First-principles data

| compound | symmetry | theory | remark | formation energy [eV/atom] | measured |
|---|---|---|---|---|---|
| MgZr2TiBi2 | Immm | PBE | - | -0.17 | - |
| Sr2TiSnO6 | P4/mmm | PBEsol | - | -2.77 | - |
| Ga2Al3P4As | R3m | PET-OMAD-S (machine-learned potential) | - | -0.48 | - |
| ordered HfTe₀.₅Se₁.₅ | P3̄m1 | PBE | doubtful: it includes the strain energy of another functional's geometry | -1.19 | - |
| GaFe₃Ti₂ | P6₃/mmc | PBEsol | doubtful: it includes the strain energy of another functional's geometry | -0.39 | - |
| ordered Hg₀.₇₅Zn₀.₂₅Se₀.₅Te₀.₂₅S₀.₂₅ | Pm | r2SCAN | doubtful: it includes the strain energy of another functional's geometry | -0.31 | - |
| InGa₃PBi₃ | R3m | PBE | - | -0.01 | - |
| Ti₅NiBPb₂ | Amm2 | PBE | doubtful: it includes the strain energy of another functional's geometry | -0.14 | - |
| MgBeO₂ | P3m1 | MACE-MPA-0+D3(BJ) (machine-learned potential) | - | -2.68 | - |
| ZnHgCdS₃ | P3m1 | PBE | - | -0.52 | - |
| Cu3TaSeS3 | R3m | PBE | - | -0.60 | - |
| WNbS₄ | Cm | r2SCAN+D3(BJ) | - | -1.12 | - |
| ordered K₀.₂₅Na₀.₇₅Au₂ | P3m1 | PBE | - | -0.34 | - |
| PbSiO₄ | Pmn2₁ | LDA | - | -1.97 | - |
| Ir₂WHfO₈ | Pmmm | r2SCAN+rVV10 | doubtful: it includes the strain energy of another functional's geometry | -1.94 | - |
| alpha-SrSi₂ | - | PBEsol | - | -0.41 | SrSi2 (I41/amd): formation enthalpy -120.9 kJ/mol, or -0.4177 eV/atom (298 K, Knudsen effusion mass spectrometry and weight loss) |
| WGeSi | I4mm | PBE | - | -0.03 | - |
| V₂TaB₆ | R3̄m | PBE | - | -0.70 | - |
| stishovite (SiO2) | P42/mnm | r2SCAN | - | -2.92 | formation enthalpy -874.4 kJ/mol (stishovite, 298 K) |
| Al₂ScYN₄ | Pmm2 | LDA | - | -1.95 | - |
| ordered PdSi₀.₂₅Ge₀.₇₅ | R3 | PET-OMAD-S (machine-learned potential) | - | -0.43 | - |
| In3Ga3Se5Te | Cm | PBE+D3(BJ) | - | -0.47 | - |
| NiCoFe₂ | P4/mmm | revPBE | doubtful: it includes the strain energy of another functional's geometry | -0.02 | - |
| Ni₂LaGe₂ | I4/mmm | PBEsol | - | -0.72 | - |